Compound  Space group  Case  Theory  Remark  Result  measured
GaIn[Rh(CN)6]2  -  -  r2SCAN-D4  -  volumetric elastic modulus 38.7 GPa; H$_{2}$O binding energy 34.1 kJ mol⁻¹; largest included sphere diameter 3.81 Å  -
Si: silicon with 3 Si added, in charge state +2, structure ec8834  -  -  r2SCAN  -  total energy change from the initial state 0.44 eV  -
Al-doped 4H-SiC (N_Al = 10^17.7 cm⁻³, T$_{growth}$ = 1800 °C, anion share = 1)  -  -  Ours   (r2SCAN)  an upper limit  log₁₀(compensating charge density/cm⁻³) 12  -
SrNiSi2  Cmcm  -  r2SCAN  -  cell volume per atom 18.2 Å^3/atom  -
Cd$_{2}$CuCa$_{2}$P$_{3}$  P6$_{3}$/mmc  -  r2SCAN+rVV10  -  cell volume per atom 20.5 Å^3/atom  -
WS$_{2}$ with Nb impurities at 10^20.46 cm⁻³, grown at 1100 °C under conditions corresponding to 1 on a scale from anion-poor (0) to anion-rich (1)  -  -  VASP (PBEsol with hybrid band edges)  -  log₁₀(p/cm⁻³) 20.46; supersaturation of the dopant 0.0267 eV  -
BaUO4  R-3m  (01-12) surface  r2SCAN+rVV10  -  IP 5.85 eV  -
V$_{2}$Si$_{2}$O$_{9}$  Pmn2$_{1}$  -  r2SCAN  -  cell volume per atom 18.0 Å^3/atom  -
Mg-doped cubic GaN (10^17 cm⁻³) grown at 1050 °C with an anion share of 1  -  -  VASP (PBEsol with hybrid band edges)  -  E$_{A}$ − E$_{V}$ 0.127 eV  -
Zn$_{2}$Ca$_{3}$Li$_{3}$P$_{2}$  R3m  -  PBE  -  cell volume per atom 20.4 Å^3/atom  -
RhOF  Pmn21  (010) surface  r2SCAN  -  surface energy σ 0.71 J/m²  -
Ca2CdN2  I4/mmm  -  r2SCAN+rVV10  -  cell volume per atom 16.9 Å^3/atom  -
Tl2Cu3AlSe4  P42/mcm  -  r2SCAN+rVV10  -  cell volume per atom 21.5 Å^3/atom  -
GaSb incorporating 40% AlSb and 10^20.52 zinc atoms per cm³, grown at 700 °C with anion share 0.6 under a hydrogen pressure of 10^−3 bar and subsequently heat-treated at 350 °C  -  -  Ours   (r2SCAN)  in holes, at the solubility limit  base-10 logarithm of the doping limit per cm³ 20.67  -
wurtzite cobalt(II) oxide  -  -  r2SCAN+U  -  computed direct gap E$_{g}$^dir 1.33 eV  -
HfZrTe2O8  Pnc2  -  r2SCAN+D4  -  cell volume per atom 12.6 Å^3/atom  -
NbTbC$_{2}$(10$\bar{1}$4)  R$\bar{3}$m  -  RPBE  -  hydrogen adsorption energy calculated with the RPBE functional -0.83 eV  -
Tb5Ni2In  I4/mcm  -  BEEF-vdW  -  cell volume per atom 25.2 Å^3/atom  -
Ag$_{3}$Cs$_{3}$I$_{2}$Br$_{4}$  I$\bar{4}$m2  element: Ag, temperature: 600, vacancies: 0  PET-MAD corrected by r2SCAN+rVV10, by classical dynamics  -  log₁₀ D*_Ag (600 K, perfect crystal, value or upper limit) -4.78 log₁₀ of cm²/s; log₁₀ Ag-ion conductivity (or upper bound) of the defect-free crystal at 600 K from MD with a DFT-corrected potential -0.42 S/cm  -
Ga$_{3}$Pd$_{2}$Gd(10$\bar{1}$0)  P6/mmm  -  learned potential, on a structure that it relaxed and DFT didn't  -  carbon adatom adsorption energy E$_{ad}$ predicted by an ML potential on its own relaxed structure 2.40 eV; CH$_{3}$ adsorption energy from relaxation with a machine-learned potential 0.35 eV; adsorption energy difference E$_{ads}$(C) − E$_{ads}$(CH$_{3}$) from MLIP relaxations 2.06 eV  -
Ba2CaH6  P-62m  temperature: 800  PET-MAD, by classical dynamics at 300 K  -  linear thermal expansivity at 300 K by molecular dynamics using a universal machine-learned force field 33.2 ppm/K  -
Lu$_{2}$PbSe$_{4}$  Pnma  -  r2SCAN+rVV10  -  E$_{form}$ -1.68 eV/atom  -
NiBeF$_{6}$(11$\bar{2}$6)  R$\bar{3}$  -  r2SCAN+rVV10  -  VBM depth below vacuum (semi-local functional) 10.61 eV; semilocal EA 8.88 eV  -
beta-zirconium nitride chloride  -  -  DD-RSH-CAM with spin-orbit coupling  -  computed bandgap energy 3.37 eV  band gap = 3.0 eV